DFT results

Crystal, Symmetry, Functional, Mean atomic volume [Å³/atom], measured
matlockite-type calcium hydride chloride, -, r²SCAN+rVV10, 16.4, volume = 16.96 Å³/atom (diffraction)
CsCaAs, Pnma, r²SCAN+rVV10, 33.2, -
α-zirconium nitride iodide, -, vdW-DF3-opt2, 24.1, -
Hf3Nb2Ga3, P63/mcm, DFT (r2SCAN), 18.4, volume = 18.30 Å³/atom (diffraction)
cubic perovskite rubidium calcium hydride, -, DFT (r2SCAN), 18.4, volume = 18.80 Å³/atom (diffraction)
NeArAs4O6, Cm, vdW-DF3-opt2, 19.2, -
Li2ThSn, Fm-3m, DFT-PBE, 20.7, -
Cs2Li3InO4, Ccce, DFT (r2SCAN), 16.1, -
KLaZrO4, P-421m, DFT (r2SCAN), 16.1, -
zinc-blende beryllium polonide, -, hybrid DFT (HSE06), 24.9, -
KBiSe2, R-3m, r²SCAN+rVV10, 30.0, "volume = 30.22 Å³/atom (298 K, diffraction)"
dysprosium sesquisulfide, Pnma, DFT (r2SCAN), 21.4, volume = 21.38 Å³/atom (diffraction)
WB2P4, P63mc, DFT (r2SCAN), 13.7, -
La2Ir2Ga, Cmce, DFT (r2SCAN), 22.2, -
AgBaN, I4/mmm, r²SCAN+rVV10, 22.7, -
caesium hexafluoroantimonate, R-3, DFT (r2SCAN), 18.1, volume = 18.62 Å³/atom (diffraction)